Simulation summary

Q: What does hybrid DFT (HSE06) give for Pb2TeI2 in P-3m1?
A: The theoretical direct band gap is 1.99 eV.

Task: estimate the hybrid DFT (HSE06) result for ThOTe in P4/nmm.
Answer: theoretical direct band gap 0.81 eV
In the lab, ThOTe (P4/nmm) shows an optical gap of 1.45 eV (at an unstated temperature, by optical absorption, on a single crystal).